Simulation summary

Calculations on NiCu2Zn (P4/mmm) (under biaxial strain of +1.6% in the (001) plane, other dimensions fixed) with DFT (PBEsol) yield an average nearest-neighbour interatomic distance of 2.544 Å, a shortest center-to-vertex distance in the Ni coordination polyhedron of 2.544 Å and a maximum distance from Ni to its first-shell neighbors of 2.562 Å.
Calculations on pyrite-type PtBi2 with SevenNet-l3i5 (machine-learned potential) yield a formation enthalpy of -0.25 eV atom⁻¹.
Calculations on BaAg2Pb (R-3m) with DFT (PBEsol) yield an average DOS within approximately ±0.2 eV of the Fermi level of 0.310 states/eV per atom and an average v_F of 6.776 10⁵ m/s.
Calculations on LiPtInGa (F-43m) with DFT (PBE) (remark: without LO-TO splitting) yield a top zone-centre optical mode of 294 cm-1.
Calculations on LiV2O4 (P21/m) with DFT (PBEsol) yield an average DOS within approximately ±0.4 eV of the Fermi level of 0.519 states/eV per atom, a spin polarization P close to the Fermi level of 84.16 % and a maximum spin magnetic moment on a single atom of 1.237 Bohr magnetons.
Calculations on perovskite BaSnO3 with revPBE yield a V/N of 15.1 A^3/atom. Measurements on it find a volume of 13.87 Å³/atom (diffraction).
Calculations on PdGeO2 (R-3m) (-2.4% isotropic strain within the (0001) plane) with MACE-MPA-0 (machine-learned potential) yield an energy relative to the unstrained structure of 7.023 meV per atom and an average in-plane stress (tensile positive) of -3.929 GPa.
With DFT (r2SCAN), we obtain for ordered Ge0.5Si0.5O2 (P321) (remark: doubtful) a reciprocal of the direction-averaged inverse hole effective mass of 2.171 m_0.
With revPBE, we obtain for zinc-blende NbN (F-43m) an average DOS within approximately ±0.2 eV of the Fermi level of 0.727 states/eV per atom, an average v_F of 3.597 10⁵ m/s and an energy relative to wurtzite of 40.94 meV per atom.
Calculations on ScAl (Fd-3m) with rSCAN yield a V/N of 19.3 A^3/atom.
Calculations on Au4InAg (R3) (under biaxial strain of +2% in the (0001) plane, other dimensions fixed) with AM05 yield an average DOS within approximately ±0.2 eV of the Fermi level of 0.314 states/eV per atom.
With DFT (PBEsol), we obtain for a two-dimensional crystal of InSbSe3 a theoretical E_g^dir of 1.220 eV.
Calculations on hexagonal GaN (-1.5% isotropic strain within the (0001) plane) with DFT (PBEsol) (remark: without LO-TO splitting) yield a top zone-centre optical mode of 691 cm-1. Experimentally, unstrained GaN (P63mc) has a highest zone-centre phonon of 692 cm⁻¹ (300 K, inelastic x-ray scattering).
With PET-OMat-S (machine-learned potential), we obtain for Mo3Mn3IrPd (Pm) a V/N of 13.6 A^3/atom.
With DFT-LDA, we obtain for PtAuCuAl (Pmmm) (pressure: 9 GPa) an average DOS within approximately ±0.2 eV of the Fermi level of 0.352 states/eV per atom.
With GFN1-xTB (tight binding), we obtain for InAl5P2As4 (Pmm2) a bulk modulus B_0 of 68 GPa.
With PBE+U, we obtain for RbNi2O3 (P-1) a net magnetization of 0.50 μB per atom.
Calculations on Na3VO4 (I-42m) (+2.4% isotropic strain within the (001) plane) with DFT (PBEsol) yield a lowest zone-center optical phonon frequency (negative if imaginary) of 138.3 cm-1, a mean electronic dielectric constant ε_∞ of 2.676, a mean long-wavelength refractive index of 1.636 and a birefringence (n_e − n_o) of -0.009.
Calculations on Pb3SnTe4 (P4/mmm) (-1.2% isotropic strain within the (001) plane) with GFN1-xTB (tight binding) yield an energy relative to the unstrained structure of 8.726 meV per atom and an average in-plane stress (tensile positive) of -3.941 GPa.
With rev-vdW-DF2, we obtain for CdSnO2 (P4mm) (at 0.5 GPa) a V/N of 17.1 A^3/atom.
With DFT (PBE), we obtain for YAl3N4 (Pm) a reciprocal of the direction-averaged inverse hole effective mass of 1.797 m_0.
With optB88-vdW, we obtain for Hf5C2N3 (R-3m) (-2.4% isotropic strain within the (0001) plane) a theoretical energy gap of 0.00 eV.
Calculations on 3R-CuAlO2 with r2SCAN+rVV10 yield a V/N of 9.8 A^3/atom. In experiments on CuAlO2 (R-3m), the volume is 10.04 Å³/atom (diffraction).
With DFT (PBE), we obtain for B3 AlAs (-4.5% isotropic strain within the (001) plane) a lowest zone-center optical phonon frequency (negative if imaginary) of 359.7 cm-1, a mean electronic dielectric constant ε_∞ of 9.437 and a mean long-wavelength refractive index of 3.072. As measured, unstrained AlAs (sphalerite, F-43m) has an electronic permittivity of 8.16 (extrapolated to high frequency). As measured, unstrained AlAs (zincblende, F-43m) has a refractive index of 3.178 (300 K).
With DFT-LDA, we obtain for PtCo5Si3 (Amm2) (remark: doubtful: it includes the strain energy of another functional's geometry) a formation enthalpy of -0.43 eV atom⁻¹.
With DFT-LDA, we obtain for Al2Cu (P-3m1) (-2% isotropic strain within the (0001) plane) an average DOS within approximately ±0.2 eV of the Fermi level of 0.210 states/eV per atom, an average v_F of 11.11 10⁵ m/s, an energy relative to the unstrained structure of 7.530 meV per atom and an average in-plane stress (tensile positive) of -4.169 GPa.
With DFT (PBE), we obtain for PbSrZrSnO6 (P4/mmm) a formation enthalpy of -2.41 eV atom⁻¹.
With DFT (PBE), we obtain for ordered GaAs0.2Sb0.8 (Imm2) a lattice constant a of 4.346 Å, a lattice constant b of 21.66 Å, a c of 6.100 Å, a crystal density of 5.268 g/cm3 and an average nearest-neighbour interatomic distance of 2.614 Å.
With PBE+D3, we obtain for ordered Cd0.5Zn0.5S0.75Se0.25 (P3m1) (uniaxial strain ε = +3.6% along [1-100]) a reciprocal of the direction-averaged inverse hole effective mass of 0.369 m_0.
Calculations on orthorhombic LaScO3 (-2% isotropic strain within the (001) plane) with DFT (PBEsol) yield a reciprocal of the direction-averaged inverse hole effective mass of 0.967 m_0, an energy relative to the unstrained structure of 9.404 meV per atom and an average in-plane stress (tensile positive) of -5.640 GPa.
Calculations on La4InSnPb4 (P4/m) with DFT (PBE) yield a V/N of 32.5 A^3/atom.
With DFT (PBEsol), we obtain for AuGaO2 (P6_3/mmc) a formation enthalpy of -1.25 eV atom⁻¹.